First-principles data

Crystal  Symmetry  Case  Method  Remark  Result  experimental value
Ba2TaOsO6  No. 123  -  rSCAN  -  density of states within about 0.2 eV of the Fermi level 0.398 states/eV per atom  -
ordered Ga0.75Al0.25Sb  No. 42  -  DFT (LDA)  -  volume 28.0 Å³/atom  -
Ag2NiSn  F-43m  on the lattice of Cu2NiSn  DFT-PBEsol  -  mean distance to the nearest neighbour 2.584 Å; mean distance from the Ag site to its 8 nearest neighbours 2.584 Å  -
TiV2NbO8  No. 35  -2% uniaxial strain along [001]  AM05  -  net moment 0.25 μB/atom  -
antifluorite Li2Te  -  -  GW (G0W0@PBE)  -  calculated smallest direct gap 4.573 eV  -
tetragonal VIr  -  -0.75% biaxial strain in the (001) plane  WC  -  calculated band gap 0.00 eV  -
CaFeGeO4  No. 62  -  PBE+U  -  energy of formation -2.43 eV/atom  -
ordered Sn0.5Si0.5O2  No. 216  -  DFT-PBEsol  -  calculated smallest direct gap 2.936 eV  -
Ruddlesden-Popper Sr3Fe2O6  -  -2.4% biaxial strain in the (110) plane  DFT-PBE  -  lattice constant a 3.873 Å; lattice constant c 19.73 Å; density 5.283 g/cm³; mean distance to the nearest neighbour 2.085 Å; shortest distance from O to its first shell of neighbours 1.923 Å; longest distance from O to its first shell of neighbours 1.956 Å  -
ordered Mg0.5Zn0.5Se  No. 156  +1.5% uniaxial strain along [11-20]  PET-OMat-S+D3(BJ) (machine-learned potential)  -  volume 24.4 Å³/atom  -
pyrite-type AuSb2  -  -  DFT (LDA)  -  lattice constant a 6.625 Å; density 10.06 g/cm³; mean distance to the nearest neighbour 2.747 Å  a = 6.65 Å (C2 (pyrite type), diffraction), density 9.91 g/cm³ (aurostibite, from X-ray cell)
Y3GaO6  No. 36  +0.5% uniaxial strain along [001]  DFT-PBEsol  -  volume 13.1 Å³/atom  -
15R-SiC  -  -  non-SCC DFTB (tight binding)  -  volume 10.5 Å³/atom  SiC (P3m1): volume 10.35 Å³/atom (diffraction)
ordered MoS0.75Te1.25  No. 8  -  rVV10  -  volume 23.8 Å³/atom  -
ordered TiS0.5Se1.5  No. 156  on the lattice of Mo2SSe3  DFT (LDA)  -  calculated band gap 0.00 eV  -
ZnIn2SiO6  No. 187  -  PBEsol+D3(BJ)  -  calculated band gap 0.00 eV  -
LiCaIn2  No. 216  -  DFT-PBE  -  density of states within about 0.2 eV of the Fermi level 0.546 states/eV per atom; mean Fermi velocity 5.838 10⁵ m/s  -
SrTi2GeO6  No. 123  at 6 GPa  DFT-PBEsol  doubtful  hole mass (harmonic mean over directions) 1.252 m_e  -
NbGeC2  No. 156  on the lattice of NbSiC2  DFT (LDA)  -  density of states within about 0.4 eV of the Fermi level 0.220 states/eV per atom  -
TiTaSi4  No. 22  +4.5% uniaxial strain along [100]  DFT-r2SCAN  -  calculated band gap 0.00 eV  -
vacancy-ordered double perovskite Rb2TiCl6  -  -  PET-OMAD-S (machine-learned potential)  -  lowest optical phonon at the zone centre (negative if imaginary) 40.49 cm⁻¹  -
Co3GeSnS2  No. 166  no spin  DFT-r2SCAN  doubtful: it includes the strain energy of another functional's geometry  energy relative to the ferromagnetic start 39.92 meV per Co atom  -
Zn2CdTe3  No. 36  -  DFT (LDA)  -  mean electron mass 0.06 m_e  -
Pb4CGe3  No. 38  -  DFT (LDA)  -  lowest optical phonon at the zone centre (negative if imaginary) 26.16 cm⁻¹  -